- LaCuP [P63/mmc]: WC (remark: doubtful: the average over energy may be far from the value at the Fermi level itself, and can even change the other way) electronic density of states near the Fermi level (within about 0.2 eV) 0.772 states/eV per atom
- Ag2AlBS4 [I-4]: DFT (PBEsol) formation enthalpy -0.53 eV/atom
- Mg5O2Te3 [I-4m2]: HISS calculated smallest valence-to-conduction band gap at the same k-point 2.796 eV, harmonic average of the effective mass of holes over crystal directions 0.506 m0, Voigt–Reuss–Hill shear modulus 15.13 GPa, VRH-averaged elastic modulus E 41.97 GPa, elastic stiffness coefficient c11 101.8 GPa, elastic stiffness coefficient c12 48.74 GPa
- VZrS3Se [Cm]: PBEsol+SOC electronic density of states near the Fermi level (within about 0.2 eV) 0.518 states/eV per atom, largest local spin magnetic moment μ_spin 1.047 Bohr magnetons, maximum absolute local orbital moment 0.029 Bohr magnetons
- SrSn2Br5Cl [Cm]: PET-OMAD-S (machine-learned potential) compression modulus 17 GPa
- MgHg4Se2Te3 [I-4m2]: DFT-LDA formation enthalpy -0.28 eV/atom
- YPdCd4 [F-43m], with the lattice vectors of YPdAu4: r2SCAN+SOC electronic density of states near the Fermi level (within about 0.2 eV) 0.627 states/eV per atom
- CsRbHCl [R3m]: r2SCAN meta-GGA electron band mass 0.52 m0
- In3GaAlSb5 [R3m]: HSE06 hybrid DFT (remark: doubtful: it includes the strain energy of another functional's geometry) formation enthalpy -0.22 eV/atom
- BaRh2GaAs [I4mm], +0.5% isotropic strain within the (100) plane: LAK electronic density of states near the Fermi level (within about 0.2 eV) 0.256 states/eV per atom
- NiGa2Se4 [P-42m]: DFT (PBEsol) volume per atom 22.4 Å³ per atom
- TaRuNiCu [P-1]: SevenNet-0 (machine-learned potential) (remark: doubtful: it relaxed to a cell whose proportions differ from the given one's by over 8%) highest phonon frequency at q = 0 for the cell used in the calculation 209.1 1/cm
- In3SnGe2Sb3 [R3]: HSE06 hybrid DFT calculated energy band gap 0.00 eV
- Ag2CuIn [Pmm2]: MACE-MPA-0 (machine-learned potential) (remark: doubtful: it relaxed to a cell whose proportions differ from the given one's by over 8%) Voigt–Reuss–Hill shear modulus 14.17 GPa, VRH-averaged elastic modulus E 40.13 GPa, elastic stiffness coefficient c11 81.97 GPa, elastic stiffness coefficient c12 79.05 GPa, elastic stiffness coefficient c13 77.11 GPa, elastic stiffness coefficient c33 87.55 GPa
- Li2CdGeS3Se [Cm]: SevenNet-0 (machine-learned potential) compression modulus 31 GPa
- GeAs2Te4 [R-3m], biaxially strained by +2.4% in the (0001) plane, cell otherwise fixed: GW (G0W0 from r2SCAN) (remark: doubtful) calculated energy band gap 0.44 eV
- Ag2Al2STeSe2 [C2], +1% isotropic strain within the (001) plane: r2SCAN meta-GGA (remark: without LO-TO splitting) highest-frequency Γ mode without LO–TO splitting 404 1/cm
- bct In: rev-vdW-DF2 calculated energy band gap 0.00 eV [lab value: band gap 0 eV (a metal, no gap)]
- ScGa [P2_1/m]: SG4 volume per atom 19.4 Å³ per atom [lab value: ScGa (Cmcm): volume 19.98 Å³/atom (diffraction)]
- FeSi [Pm-3m]: DFT-LDA Fermi-surface average of v_F 1.673 10⁵ m/s, Voigt–Reuss–Hill shear modulus 130.6 GPa, VRH-averaged elastic modulus E 338.1 GPa, elastic stiffness coefficient c11 485.2 GPa, elastic stiffness coefficient c12 168.2 GPa, elastic stiffness coefficient c44 114.8 GPa [lab value: FeSi (P213): shear modulus 116.5 GPa (ultrasonic interferometry with synchrotron X-rays), Young's modulus 310 GPa]
- MgLaScCd [F-43m], uniaxially strained by +2% along [100]: HSE06 hybrid DFT volume per atom 27.1 Å³ per atom
- BaSrPdGa [R3m], at 6 GPa: DFT-LDA electronic density of states near the Fermi level (within about 0.2 eV) 0.732 states/eV per atom, Fermi-surface average of v_F 3.398 10⁵ m/s
- Sc2PN [P4/mmm], at 3 GPa: r2SCAN meta-GGA frequency of the lowest Γ-point optical mode (negative values denote imaginary frequencies) -182.1 1/cm
- L12 Fe3Ge: WC electronic density of states near the Fermi level (within about 0.2 eV) 0.805 states/eV per atom, Fermi-surface average of v_F 2.422 10⁵ m/s, degree of spin polarisation around E_F -51.50 %, largest local spin magnetic moment μ_spin 2.213 Bohr magnetons [lab value: ordered moment 2.2 μB (for Fe, magnetization and Mossbauer spectroscopy)]
- Sr3Sc2Au2O5Se2 [I4/mmm]: r2SCAN+D3(BJ) harmonic average of the effective mass of holes over crystal directions 0.792 m0
- BeCd3O4 [I-42m]: MACE-MPA-0 (machine-learned potential) Voigt–Reuss–Hill shear modulus 33.96 GPa, VRH-averaged elastic modulus E 92.65 GPa, elastic stiffness coefficient c11 143.8 GPa, elastic stiffness coefficient c12 98.05 GPa, elastic stiffness coefficient c13 99.66 GPa, elastic stiffness coefficient c33 141.1 GPa
- Hg5STe4 [R3m]: r2SCAN+D4 (remark: doubtful: it includes the strain energy of another functional's geometry) formation enthalpy -0.17 eV/atom
- W2MoRu [Fm-3m]: vdW-DF-C09 (remark: doubtful) frequency of the lowest Γ-point optical mode (negative values denote imaginary frequencies) 48.22 1/cm
- NiAuTe [F-43m]: HSE06 hybrid DFT electronic density of states near the Fermi level (within about 0.2 eV) 0.379 states/eV per atom, Fermi-surface average of v_F 8.329 10⁵ m/s
- Li3IrO4 [Cmmm]: r2SCAN meta-GGA (remark: not the ground state) magnetic moment 0.25 μB per atom
- ZrCdZn2 [F-43m]: PET-OMAD-S (machine-learned potential) Voigt–Reuss–Hill shear modulus 18.14 GPa, VRH-averaged elastic modulus E 51.22 GPa, elastic stiffness coefficient c11 109.3 GPa, elastic stiffness coefficient c12 90.67 GPa, elastic stiffness coefficient c44 28.30 GPa, Poisson's ratio (Hill) 0.412
- Ta4Nb3 [I4/mmm]: HSE06 hybrid DFT volume per atom 18.0 Å³ per atom